Calculated properties

PBE gives hexagonal gallium sulfide GaS [P6_3/mmc, No. 194] (NiAs-type starting geometry) a N(E) within ~0.2 eV of E_F of 0.284 states/eV per atom and a mean magnitude of the group velocity on the Fermi surface of 8.331 10⁵ m/s.

optB88-vdW gives rhombohedral sodium aluminum arsenide NaAl2As2 [R-3m, No. 166] a N(E) within ~0.2 eV of E_F of 0.196 states/eV per atom.

r2SCAN gives LaAg2In [Fm-3m] (+3% biaxial strain in the (110) plane, other dimensions held) a N(E) within ~0.2 eV of E_F of 0.399 states/eV per atom, a mean magnitude of the group velocity on the Fermi surface of 6.261 10⁵ m/s, an energy difference ΔE with respect to the unstrained lattice of 18.45 meV per atom and a mean in-plane stress (negative in compression) of 3.904 GPa.

PBE+D3(BJ) predicts that hexagonal gallium arsenide GaAs [P6_3/mmc, No. 194] (same cell size and shape as AlAs) has a N(E) within ~0.2 eV of E_F of 0.376 states/eV per atom and a mean magnitude of the group velocity on the Fermi surface of 8.414 10⁵ m/s.

PBE predicts that SrZn2Ge2 [I4/mmm] (at 1 GPa) has a N(E) within ~0.2 eV of E_F of 0.236 states/eV per atom.

WC gives tetragonal hafnium vanadium oxide HfVO4 [P4/mmm, No. 123] a N(E) within ~0.2 eV of E_F of 0.382 states/eV per atom, a DOS spin polarization near E_F of 100 % and a maximum local spin moment of 1.016 μ_B.

LDA predicts that rock-salt SnSb (ε_[001] = -0.5%, uniaxial) has a N(E) within ~0.2 eV of E_F of 0.431 states/eV per atom, a mean magnitude of the group velocity on the Fermi surface of 13.81 10⁵ m/s, an energy difference ΔE with respect to the unstrained lattice of 0.430 meV per atom and a uniaxial stress σ (positive in tension) of -0.783 GPa.

PBEsol gives monoclinic PtNiGeSi [P2_1/m, No. 11] a N(E) within ~0.2 eV of E_F of 0.346 states/eV per atom.

LDA predicts that trigonal GeSi3C3Sn [P3m1, No. 156] (P = 3 GPa) has a N(E) within ~0.2 eV of E_F of 0.170 states/eV per atom.

PBE predicts that tetragonal strontium niobium titanium oxide Sr2NbTiO6 [P4/mmm, No. 123] (P = 2 GPa) has a N(E) within ~0.2 eV of E_F of 0.188 states/eV per atom.

PBE+D3(BJ) gives trigonal TaWSSe3 [P3m1, No. 156] (biaxial ε_∥ = +0.75%, (0001) plane) a N(E) within ~0.2 eV of E_F of 0.433 states/eV per atom, an energy difference ΔE with respect to the unstrained lattice of 1.460 meV per atom and a mean in-plane stress (negative in compression) of 1.699 GPa.

r²SCAN+rVV10 predicts that IrAs [P63/mmc] has a N(E) within ~0.2 eV of E_F of 0.517 states/eV per atom and a mean magnitude of the group velocity on the Fermi surface of 7.294 10⁵ m/s.

rev-vdW-DF2 predicts that orthorhombic tungsten boride WB4 [Immm, No. 71] has a N(E) within ~0.2 eV of E_F of 0.084 states/eV per atom.

PBEsol predicts that orthorhombic ordered Ga0.5In0.5ZrN2 [Cmmm, No. 65] (same cell size and shape as ScInZr2N4) has a N(E) within ~0.2 eV of E_F of 0.256 states/eV per atom.

PBEsol predicts that CaMnBi2 [P4/nmm] (+3.6% biaxial strain in the (100) plane) has a N(E) within ~0.2 eV of E_F of 0.349 states/eV per atom, a maximum local spin moment of 3.697 μ_B and a mean in-plane stress (negative in compression) of 2.042 GPa. As measured, unstrained CaMnBi2 (P4/nmm) has an ordered moment of 3.68 μB (single crystal, for Mn, 50 K, single-crystal neutron diffraction).

r2SCAN gives hexagonal SbVTe4 [P-6m2, No. 187] a N(E) within ~0.2 eV of E_F of 0.388 states/eV per atom, a DOS spin polarization near E_F of 22.41 % and a maximum local spin moment of 1.334 μ_B.

LDA gives orthorhombic intermetallic Fe2Pt3Pd3 [Cmmm, No. 65] (P = 20 GPa) a N(E) within ~0.2 eV of E_F of 1.180 states/eV per atom, a DOS spin polarization near E_F of -41.78 % and a maximum local spin moment of 3.004 μ_B.

r²SCAN+rVV10 gives monoclinic ZrSnSe2Te2 [P2/m, No. 10] (same cell size and shape as ZrPtSe2Te2) a N(E) within ~0.2 eV of E_F of 0.333 states/eV per atom.

LAK predicts that Au2GeCO [Amm2] has a N(E) within ~0.2 eV of E_F of 0.250 states/eV per atom.

PBE gives monoclinic PtNi3GeSi3 [Pm, No. 6] (+2.4% biaxial strain in (001), no Poisson relaxation) a N(E) within ~0.2 eV of E_F of 0.315 states/eV per atom, an energy difference ΔE with respect to the unstrained lattice of 16.61 meV per atom and a mean in-plane stress (negative in compression) of 7.824 GPa.

PBEsol predicts that rhombohedral intermetallic RhCo [R-3m, No. 166] (ε_[1-100] = +2%, uniaxial) has a N(E) within ~0.2 eV of E_F of 1.536 states/eV per atom, a mean magnitude of the group velocity on the Fermi surface of 3.575 10⁵ m/s, a DOS spin polarization near E_F of -17.92 %, a maximum local spin moment of 1.738 μ_B, an energy difference ΔE with respect to the unstrained lattice of 4.997 meV per atom and a uniaxial stress σ (positive in tension) of 6.734 GPa.

PBE predicts that MnFe3Pd2Pt2 [P4mm] (-2.4% uniaxial strain along [001]) has a N(E) within ~0.2 eV of E_F of 0.720 states/eV per atom, a DOS spin polarization near E_F of -53.34 %, a maximum local spin moment of 3.710 μ_B, an energy difference ΔE with respect to the unstrained lattice of 4.137 meV per atom and a uniaxial stress σ (positive in tension) of -3.583 GPa.

WC predicts that IrAg [Cmmm] (on the lattice of IrCu) has a N(E) within ~0.2 eV of E_F of 0.948 states/eV per atom and a mean magnitude of the group velocity on the Fermi surface of 4.588 10⁵ m/s.

LDA predicts that orthorhombic InB3N4 [Imm2, No. 44] (P = 3 GPa) has a N(E) within ~0.2 eV of E_F of 0.062 states/eV per atom.

BLYP gives a sheet of TiZrSe2Te2 a N(E) within ~0.2 eV of E_F of 0.225 states/eV per atom.

r2SCAN predicts that C15 Laves phase TaV2 (remark: doubtful: the average over energy may be far from the value at the Fermi level itself, and can even change the other way) has a N(E) within ~0.2 eV of E_F of 1.322 states/eV per atom.

PW91 gives trigonal MoReS2Se2 [P3m1, No. 156] a N(E) within ~0.2 eV of E_F of 0.481 states/eV per atom.

WC predicts that PtRu2 [I4/mmm] has a N(E) within ~0.2 eV of E_F of 0.905 states/eV per atom and a mean magnitude of the group velocity on the Fermi surface of 5.309 10⁵ m/s.

PBE+SOC gives a sheet of PtSeTe a N(E) within ~0.2 eV of E_F of 0.340 states/eV per atom.

r2SCAN gives rhombohedral B2NAs [R3m, No. 160] a N(E) within ~0.2 eV of E_F of 0.032 states/eV per atom.

r2SCAN gives trigonal ordered Sn1.5Ge0.5C [P3m1, No. 156] a N(E) within ~0.2 eV of E_F of 0.187 states/eV per atom.

vdW-DF-cx gives orthorhombic intermetallic RuPtPdNi [Pmmm, No. 47] (same cell size and shape as FePtPdNi) a N(E) within ~0.2 eV of E_F of 1.534 states/eV per atom, a mean magnitude of the group velocity on the Fermi surface of 2.966 10⁵ m/s and a maximum local spin moment of 0.000 μ_B.